{"formula": "laurionite-type BaHOCl", "xc": "GW (G0W0@HSE06)", "calculated widest gap near the Fermi level [eV]": 7.819, "calculated gap between filled and empty levels [eV]": 7.819}
{"formula": "Ag2ZnSiO4", "sg": "Pc", "case": "Ru substituting for Ag (site 2 of 2), 12.5% Ru", "xc": "DFT-HSE06", "calculated widest gap near the Fermi level [eV]": 0.574, "calculated gap between filled and empty levels [eV]": 0.357, "net spin moment of the cell [μB]": 3.001, "largest spin moment on one atom [μB]": 2.463}
{"formula": "Na4MgGe2Se6", "sg": "C2", "case": "K atom occupying a Na lattice site (site 4 of 4), substitution level 1/8", "xc": "MS-PBEl", "calculated widest gap near the Fermi level [eV]": 2.221, "calculated gap between filled and empty levels [eV]": 2.221, "experiment": "undoped Na4MgGe2Se6 (C2): band gap = 2.53 eV (UV-vis-NIR diffuse reflectance)"}
{"formula": "Cd4Zn4S7Se", "sg": "P3m1", "case": "Ga substituting for Zn (site 3 of 4), 1 in 12", "xc": "DFT-PBEsol", "calculated widest gap near the Fermi level [eV]": 0.877, "calculated gap between filled and empty levels [eV]": 0.000}
{"formula": "Y6ScAlN8", "sg": "P2/m", "case": "neutral Sc antisite on the Y site (site 1 of 4), supercell size: 32 atoms", "xc": "DSH", "calculated widest gap near the Fermi level [eV]": 1.417, "calculated gap between filled and empty levels [eV]": 1.417}
{"formula": "MgSnSb2", "sg": "I-42d", "case": "In substituting for Sn, 1 in 10", "xc": "mBJ", "calculated widest gap near the Fermi level [eV]": 0.880, "calculated gap between filled and empty levels [eV]": 0.000}
{"formula": "BaHgSe2", "sg": "Pmc21", "xc": "DFT-HSE06", "calculated widest gap near the Fermi level [eV]": 1.592, "calculated gap between filled and empty levels [eV]": 1.592, "experiment": "band gap = 1.56 eV (optical diffuse reflectance spectroscopy)"}
{"formula": "CdZn5S3Se3", "sg": "R3", "case": "neutral missing S atom (site 2 of 3), supercell size: 24 atoms", "xc": "ωB97X", "calculated widest gap near the Fermi level [eV]": 6.780, "calculated gap between filled and empty levels [eV]": 6.780}
{"formula": "tavorite LiNiSO4F", "case": "neutral missing Ni atom (site 2 of 2), supercell size: 32 atoms", "xc": "DFT-r2SCAN", "remark": "doubtful", "calculated widest gap near the Fermi level [eV]": 2.976}
{"formula": "Al7P4As3", "sg": "P1", "case": "neutral As antisite on the P site (site 1 of 2), supercell size: 28 atoms", "xc": "GW (G0W0@r2SCAN)", "calculated widest gap near the Fermi level [eV]": 2.229, "calculated gap between filled and empty levels [eV]": 2.229}
{"formula": "MgPd3O6", "sg": "Cmmm", "xc": "DSH", "calculated widest gap near the Fermi level [eV]": 1.479, "calculated gap between filled and empty levels [eV]": 1.479}
{"formula": "Cs3ReO4", "sg": "Imm2", "case": "Ru atom occupying a Re lattice site, substitution level 1/4", "xc": "DD-r2SCANH", "calculated widest gap near the Fermi level [eV]": 3.748, "calculated gap between filled and empty levels [eV]": 3.748, "net spin moment of the cell [μB]": 1, "largest spin moment on one atom [μB]": 0.567}